{"formula": "wurtzite GaSb", "sg": "P63mc", "xc": "revPBE+D3(BJ)", "calculated minimum direct band gap [eV]": 0.173, "lab value": "GaSb (P63mc): band gap = 0.84 eV (nanostructure, monochromated valence EELS onset)"}
{"formula": "Al4HfNbC5", "sg": "#160", "xc": "MACE-MPA-0 (machine-learned potential)", "stiffness matrix element C44 [GPa]": 102.7}
{"formula": "Sb2SeTe2", "case": "sheet", "xc": "WC", "calculated minimum direct band gap [eV]": 0.858}
{"formula": "orthorhombic BaTiO3", "xc": "GW (G0W0 from PBEsol)", "calculated minimum direct band gap [eV]": 4.112, "lab value": "BaTiO3 (tetragonal, P4mm): smallest direct gap = 3.13 eV (single crystal, 298 K, from k^2 extrapolation, optical absorption edge)"}